Computed values

In experiments on NiCl2 (R-3m), a = 3.47 Å. According to RPBE, CdCl2-type nickel(II) chloride (R3̄m) (remark: it relaxed far from the starting structure) has a lattice constant a of 3.556 Å and a lattice constant c of 21.584 Å. Experimentally, OsTe2 (Pa-3) has a = 6.369 Å (pyrite). At the revTPSS level, OsTe2 (Pa-3) shows a lattice constant a of 6.394 Å. Experimentally, KY(TeO3)2 (Pnma) has a = 13.563, b = 5.991, c = 8.56 Å (298 K, diffraction, on the paper's own axes). At the r2SCAN level, KY(TeO₃)₂ (Pnma) shows a lattice constant a of 13.617 Å, a lattice constant b of 6.013 Å and a lattice constant c of 8.601 Å. Experimentally, BiTaO4 (Pnna) has a = 5.638, b = 11.773, c = 4.961 Å (diffraction, on the paper's own axes). At the optB86b-vdW level, BiTaO4 (Pnna) shows a lattice constant a of 5.679 Å, a lattice constant b of 11.788 Å and a lattice constant c of 4.989 Å. In the lab, Y3Sc2Al3O12 (Ia-3d) shows a = 12.271 Å (diffraction). According to vdW-DF2, Y₃Sc₂Al₃O₁₂ garnet has a lattice constant a of 12.578 Å. In the lab, Pr2O3 (P-3m1) shows a = 3.85, c = 6 Å (powder X-ray diffraction). At the PBEsol level, A-type praseodymium sesquioxide (P3̄m1) shows a lattice constant a of 3.864 Å and a lattice constant c of 6.006 Å. Measurements on Tl3VS4 (I-43m) find a = 7.504 Å (diffraction). At the r2SCANh level, Tl3VS4 (I-43m) shows a lattice constant a of 7.591 Å. In the lab, Ca2Fe2O5 (Pnma) shows a = 5.39, b = 14.68, c = 5.64 Å (diffraction, on the paper's own axes). At the HSE06+D3 level, Ca₂Fe₂O₅ (dicalcium ferrite) (Pnma) shows a lattice constant a of 5.393 Å, a lattice constant b of 14.564 Å and a lattice constant c of 5.550 Å. Measurements on EuIn2As2 (P63/mmc) find a = 4.205, c = 17.887 Å (hexagonal). At the r2SCAN+D3 level, EuIn₂As₂ (P6₃/mmc) shows a lattice constant a of 4.214 Å and a lattice constant c of 17.763 Å. Experimentally, NaCrSi2O6 (C2/c) has a = 9.572, b = 8.709, c = 5.268 Å (single crystal, single-crystal X-ray diffraction, on the paper's own axes). According to PBE+D3, kosmochlor (NaCrSi₂O₆) has a lattice constant a of 9.631 Å, a lattice constant b of 8.712 Å, a lattice constant c of 5.280 Å and a cell angle β of 107.36 degrees. Measurements on HgGa2Se4 (I-4) find a = 5.715, c = 10.78 Å (defect chalcopyrite, 298 K). At the optB88-vdW level, defect chalcopyrite mercury gallium selenide (I4̄) shows a lattice constant a of 5.817 Å and a lattice constant c of 10.964 Å. As measured, Cr5Si3 (I4/mcm) has a = 9.19 Å (tI32). According to rVV10, D8m Cr₅Si₃ has a lattice constant a of 9.099 Å and a lattice constant c of 4.593 Å. Experiment gives BiO(IO3) (Pca21) a = 5.658, b = 11.039, c = 5.748 Å (296 K, diffraction, on the paper's own axes). At the PBE level, BiO(IO3) (Pca21) shows a lattice constant a of 5.726 Å, a lattice constant b of 11.286 Å and a lattice constant c of 5.802 Å. In experiments on MgNi3C (Pm-3m), a = 3.812 Å (powder). According to AM05, antiperovskite MgNi₃C has a lattice constant a of 3.770 Å. In the lab, BaNd2CuO5 (P4/mbm) shows a = 6.703, c = 5.819 Å (diffraction). At the r2SCAN+D4 level, BaNd2CuO5 (P4/mbm) shows a lattice constant a of 6.704 Å and a lattice constant c of 5.811 Å. Measurements on Cs2CrO4 (Pnma) find a = 8.363, b = 6.226, c = 11.135 Å (diffraction, on the paper's own axes). According to revPBE+D3, Cs₂CrO₄ (caesium chromate) (Pnma) has a lattice constant a of 8.580 Å, a lattice constant b of 6.423 Å and a lattice constant c of 11.444 Å. When YbAs (Fm-3m) is measured, a = 5.698 Å (NaCl type). At the RPBE level, rock salt ytterbium arsenide shows a lattice constant a of 5.884 Å. In experiments on BaI2 (Pnma), a = 8.922, b = 5.304, c = 10.695 Å (diffraction, on the paper's own axes). According to PBEsol, orthorhombic BaI2 (Pnma) has a lattice constant a of 8.759 Å, a lattice constant b of 5.227 Å and a lattice constant c of 10.570 Å. Measurements on ZnWO4 (P2/c) find a = 4.689 Å (single crystal, 293 K, single-crystal X-ray diffraction, on the paper's own axes). According to vdW-DF2, wolframite-type zinc tungstate has a lattice constant a of 4.794 Å, a lattice constant b of 5.927 Å, a lattice constant c of 5.046 Å and a cell angle β of 90.74 degrees. When FeSb2O4 (P42/mbc) is measured, a = 8.596, c = 5.91 Å (300 K, X-ray powder diffraction). At the r2SCAN+D4 level, FeSb₂O₄ (P4₂/mbc) shows a lattice constant a of 8.601 Å and a lattice constant c of 5.858 Å. In the lab, Sr2CaWO6 (P21/c) shows a = 5.77, b = 5.854 Å (powder X-ray diffraction, on the paper's own axes). According to r2SCANh, monoclinic Sr₂CaWO₆ has a lattice constant a of 5.751 Å, a lattice constant b of 5.862 Å, a lattice constant c of 10.008 Å and a cell angle β of 125.24 degrees. When BaCuSF (P4/nmm) is measured, a = 4.123, c = 9.033 Å. At the r2SCAN level, BaCuSF (P4/nmm) shows a lattice constant a of 4.092 Å and a lattice constant c of 9.071 Å. In the lab, Yb2CdS4 (Fd-3m) shows a = 11.055 Å (spinel). According to revPBE+D3, Yb₂CdS₄ thiospinel has a lattice constant a of 11.023 Å. In experiments on CsCuZrS3 (Cmcm), a = 3.781 Å (single crystal, 293 K, single-crystal X-ray diffraction, on the paper's own axes). According to rVV10, CsCuZrS3 (Cmcm) has a lattice constant a of 3.814 Å, a lattice constant b of 15.343 Å and a lattice constant c of 9.917 Å. Experiment gives Ca2CuO3 (Immm) a = 3.259, b = 3.779, c = 12.239 Å (diffraction, on the paper's own axes). At the PBE0 level, Ca₂CuO₃ (dicalcium cuprate) (Immm) shows a lattice constant a of 3.255 Å, a lattice constant b of 3.770 Å and a lattice constant c of 12.207 Å. In the lab, AgBr (Fm-3m) shows a = 5.77 Å (sodium chloride structure, 298 K). According to SCAN, rock salt silver(I) bromide has a lattice constant a of 5.768 Å. At the PBEsol level, CsBa₂SnS₄Cl (P2₁/c) shows a lattice constant a of 9.927 Å, a lattice constant c of 12.422 Å and a cell angle β of 90.89 degrees. When B4C (R-3m) is measured, a = 5.6, c = 12.12 Å (rhombohedral boron carbide, hexagonal axes, X-ray diffraction). At the r2SCAN+rVV10 level, rhombohedral B4C (R-3m) shows a lattice constant a of 5.628 Å and a lattice constant c of 12.067 Å. As measured, NaAl11O17 (P63/mmc) has a = 5.59, c = 22.53 Å (β-alumina, composition Na2O·(8-11)Al2O3). According to LAK, NaAl₁₁O₁₇ (sodium beta-alumina) (P6₃/mmc) has a lattice constant a of 5.609 Å and a lattice constant c of 22.636 Å. When Li2TiGeO5 (P4/nmm) is measured, a = 6.611, c = 4.437 Å (X-ray powder diffraction). According to B3LYP, Li₂TiGeO₅ (P4/nmm) has a lattice constant a of 6.638 Å and a lattice constant c of 4.495 Å. Measurements on Bi12SiO20 (I23) find a = 10.1 Å (cubic, single crystal). According to vdW-DF-cx, Bi12SiO20 (I23) has a lattice constant a of 10.069 Å. As measured, Mn3Ir (Pm-3m) has a = 3.78 Å (L12 (AuCu3 type)). At the BLYP level, L12 Mn₃Ir shows a lattice constant a of 3.746 Å.